WC-type molybdenum mononitride (P6̄m2, No. 187); r2SCAN (remark: without LO-TO splitting); highest-frequency Γ mode without LO–TO splitting: 504 cm-1
orthorhombic InGa₃AlN₅ (Imm2, No. 44); r2SCAN (remark: without LO-TO splitting); highest-frequency Γ mode without LO–TO splitting: 752 cm-1
orthorhombic Mg₄Al (Immm, No. 71); EAM (force field) (remark: without LO-TO splitting); highest-frequency Γ mode without LO–TO splitting: 268 cm-1
2H-tantalum disulfide, -1.5% uniaxial strain parallel to [11̄00]; rVV10 (remark: without LO-TO splitting); highest-frequency Γ mode without LO–TO splitting: 385 cm-1 [experimental value: unstrained TaS2 (2H, P63/mmc): highest zone-centre phonon 404 cm⁻¹ (single crystal, 300 K, Raman spectroscopy)]
CsBrF2 (R-3m); PBEsol (remark: without LO-TO splitting); highest-frequency Γ mode without LO–TO splitting: 454 cm-1
half-Heusler ZrPdSn, (111) plane strained biaxially by +1%; PET-MAD-S 1.6 (machine-learned potential) (remark: without LO-TO splitting); highest-frequency Γ mode without LO–TO splitting: 200 cm-1
orthorhombic CoB (cobalt monoboride) (Pnma, No. 62), (001) plane strained biaxially by +0.8%; HSE06 (remark: without LO-TO splitting); highest-frequency Γ mode without LO–TO splitting: 711 cm-1
foordite tin niobate; r2SCAN (remark: without LO-TO splitting); highest-frequency Γ mode without LO–TO splitting: 894 cm-1
Zn3GaAlS6 (R3m); PET-OMAD-S+D3(BJ) (machine-learned potential) (remark: without LO-TO splitting); highest-frequency Γ mode without LO–TO splitting: 443 cm-1
γ-TiCu, (100) plane strained biaxially by -2.4%; HSE06 (remark: without LO-TO splitting); highest-frequency Γ mode without LO–TO splitting: 330 cm-1
rhombohedral MgSn₄Se₅ (R3̄m, No. 166), (0001) plane strained biaxially by -1%; r2SCAN (remark: without LO-TO splitting); highest-frequency Γ mode without LO–TO splitting: 237 cm-1
tetradymite-type Bi₂Se₂Te; r²SCAN+D3(BJ) (remark: without LO-TO splitting); highest-frequency Γ mode without LO–TO splitting: 172 cm-1 [experimental value: highest zone-centre phonon 159 cm⁻¹ (rhombohedral tetradymite-type, 300 K, polarised micro-Raman)]
tetragonal B₂CSe (I4̄2d, No. 122), cell parameters taken from B₂CS; PET-OMat-S (machine-learned potential) (remark: without LO-TO splitting); highest-frequency Γ mode without LO–TO splitting: 1090 cm-1
orthorhombic CdZrZnSn (Pmmm, No. 47); PET-MAD-S 1.6 (machine-learned potential) (remark: without LO-TO splitting); highest-frequency Γ mode without LO–TO splitting: 207 cm-1
tetragonal K₃In₂Br₅ (I4/mmm, No. 139), sheared by +2.25% between the [110] and [001] axes; HSE06 (remark: without LO-TO splitting); highest-frequency Γ mode without LO–TO splitting: 133 cm-1
tetragonal LiLa₂AuO₂Se₂ (P4̄m2, No. 115), (001) plane strained biaxially by +2.4%; r²SCAN+D3(BJ)-ATM (remark: without LO-TO splitting); highest-frequency Γ mode without LO–TO splitting: 425 cm-1